Computed values

## trigonal cesium sodium protactinium chloride (CsNaPaCl6) [No. 163]
r2SCAN+rVV10 results
remark: has imaginary modes
most negative vibrational frequency of the lattice: -15 cm-1
max. phonon frequency: 300 cm-1
highest longitudinal-optic mode frequency at the Brillouin zone centre: 300 cm-1

## trigonal CsTa3O6(SeO3)2 [No. 164]
r2SCAN results
volume: 15.8 A^3/atom
experiment: volume 15.47 Å³/atom (293 K, diffraction)

## monoclinic Mg2TeO5 [No. 15], hole carriers
r2SCAN+SOC results
S (600 K, doping 1e+18 cm⁻³): 784 μV K⁻¹
S (600 K, doping 1e+19 cm⁻³): 586 μV K⁻¹
S (600 K, doping 1e+20 cm⁻³): 388 μV K⁻¹
S (600 K, doping 1e+21 cm⁻³): 195 μV K⁻¹

## monoclinic Tm2CuB4O10 [No. 14]
r2SCAN results
first moment of the normalized thulium partial phonon density of states: 142 cm-1
first moment of the normalized copper partial phonon density of states: 218 cm-1
first moment of the normalized boron partial phonon density of states: 826 cm-1
first moment of the normalized oxygen partial phonon density of states: 558 cm-1

## tetragonal cesium magnesium hydride (Cs2MgH4) [No. 139]
r2SCAN results
Raman shift of the strongest line: 80 cm-1
percent area of the most intense Raman band: 84
scattering efficiency of the strongest Raman line: 120 ×10⁻⁹ per cm per sr
summed Raman efficiency ΣS_i (all peaks): 140 ×10⁻⁹ per cm per sr
mean ε_∞: 3.38

## monoclinic potassium cadmium oxide (K2Cd2O3) [No. 14], hole carriers
r2SCAN+SOC results
remark: The undoped crystal's own electrons and holes change the coefficient by 10 μV/K or more up to 10¹⁸ per cm³ at 900 K, and the second set's often at heavier doping and lower temperature too. Those values hang on the gap, and on giving electrons and holes the same relaxation time. r2SCAN usually makes a gap too narrow. HSE06 gives these bands a gap of 1.93 eV
S (300 K, doping 1e+18 cm⁻³): 582 μV K⁻¹
S (300 K, doping 1e+19 cm⁻³): 388 μV K⁻¹
S (300 K, doping 1e+20 cm⁻³): 218 μV K⁻¹
S (300 K, doping 1e+21 cm⁻³): 95 μV K⁻¹

## orthorhombic sodium beryllium selenide (Na2BeSe2) [No. 72], for T = 300 K
r2SCAN results
50% thermal conductivity accumulation frequency: 46 cm-1
90% thermal conductivity accumulation frequency: 146 cm-1

## rock-salt KBr
r2SCAN+rVV10 and r2SCAN results
wavenumber of the most intense infrared band: 125 cm-1
integrated molar absorption coefficient of the strongest IR band: 135 km/mol
sum of IR intensities: 135 km/mol
maximum polar-mode LO frequency ω_LO: 169 cm-1
experiment: zone-centre LO phonon 163 cm⁻¹ (rock-salt, single crystal, from assignment of second-order Raman spectra)

## YInSe3 [P3m1], at 300 K
r2SCAN+rVV10 results
median velocity of phonons carrying heat along the worst-conducting direction: 1.1 km/s
median lifetime of the phonons responsible for heat conduction along the hardest heat-flow direction: 47 ps

## KHg2-type SrAl2, XPS Al 2p signal, reference: aluminium, in space group 225
r2SCAN results
binding energy E_B (E_F = 0): 72.33 eV
core-level binding energy shift: -0.37 eV
initial-state contribution to the binding energy shift: -0.40 eV
final-state contribution to the CLS: 0.03 eV

## stannite Cu2ZnGeSe4, negative charge carriers (e⁻)
HSE06+SOC results
S (900 K, doping 1e+18 cm⁻³): -415 μV K⁻¹
S (900 K, doping 1e+19 cm⁻³): -270 μV K⁻¹
S (900 K, doping 1e+20 cm⁻³): -151 μV K⁻¹

## YAsP4 [P21/m], at 300 K
r2SCAN results
a-axis phonon thermal conductivity κ_ph: 6.6 W/m·K
lattice thermal conductivity κ_l in the b direction: 9.0 W/m·K
lattice thermal conductivity along the c axis: 9.1 W/m·K

## tetragonal zirconium antimonide (Zr2Sb) [No. 139]
r2SCAN results
remark: without LO-TO splitting
highest phonon wavenumber at q = 0 (without LO–TO splitting): 263 cm-1

## monoclinic potassium actinium bismuth sulfide (K3AcBi2S6) [No. 12]
r2SCAN+rVV10 results
formation enthalpy: -1.37 eV/atom

## hexagonal magnesium silicide (Mg9Si5) [No. 176], for T = 600 K
r2SCAN results
force from third-order IFCs as % of that from second-order IFCs at classical thermal displacements: 29
4ph percentage of the scattering rate of heat-carrying modes: 11
off-diagonal contribution to lattice thermal conductivity in percent: 38

## hexagonal barium cadmium germanide (BaCdGe) [No. 194], negative charge carriers (e⁻)
HSE06+SOC results
highest power factor normalised by the relaxation time at room temperature: 8.5 ×10¹⁰ W/(m K² s)
highest power factor normalised by the relaxation time at 600 K: 29 ×10¹⁰ W/(m K² s)
highest power factor normalised by the relaxation time at 900 K: 47 ×10¹⁰ W/(m K² s)